Calculated properties

Within RPBE, monoclinic MnFePt2Ni4 in No. 12 (+0.75% [001] uniaxial strain) is found to have a net magnetic moment μ of 1.22 μB/atom.

Within PBE+U, Sr2V6O13 in Cm is found to have a net magnetic moment μ of 0.38 μB/atom.

monoclinic MnZnSb2O7 in No. 5 (+1.6% [010] uniaxial strain) was studied in HSEsol, where its net magnetic moment μ equals 0.45 μB/atom.

Within PBE, hexagonal MoVS4 in No. 187 is found to have a net magnetic moment μ of 0.14 μB/atom.

rhombohedral CdMnSeTe in No. 160 (+1% [0001] uniaxial strain) was studied in LDA (remark: not the ground state), where its net magnetic moment μ equals 1.25 μB/atom.

Within AM05, RuCo3Si4 in R3 is found to have a net magnetic moment μ of 0.00 μB/atom.

tetragonal VMnN in No. 119 was studied in PBE (remark: doubtful), where its net magnetic moment μ equals 0.46 μB/atom.

Within PBE, orthorhombic Sc3Co4Ge4 in No. 71 is found to have a net magnetic moment μ of 0.00 μB/atom.

Within PBE, L10 NiFe (+1.5% axial strain along [001] at fixed cross-section) is found to have a net magnetic moment μ of 1.65 μB/atom. Measurements on unstrained Fe0.5Ni0.5 (alloy, Fm-3m) find a saturation moment per atom of 1.65 μB (magnetisation).

Within PBEsol, L12 MnPd3 in Pm-3m is found to have a net magnetic moment μ of 1.12 μB/atom.

Ba2FeNbO6 in I4/mmm was studied in r2SCAN, where its net magnetic moment μ equals 0.50 μB/atom.

Within PBE+U, monoclinic Mn2Pb3O8 in No. 5 is found to have a net magnetic moment μ of 0.31 μB/atom.

Within PBEsol, rhombohedral Fe2BiAsO6 in No. 146 (AFM, alternating (10-11) planes) is found to have a net magnetic moment μ of 0.00 μB/atom.

Within r2SCAN, hexagonal Ti6VSiC4 in No. 187 is found to have a net magnetic moment μ of 0.10 μB/atom.

Within rSCAN, cubic Cu2CoSn in No. 225 (remark: not the ground state) is found to have a net magnetic moment μ of 0.36 μB/atom.

Within LDA+U, triclinic CuH4NiO4 in No. 2 is found to have a net magnetic moment μ of 0.30 μB/atom.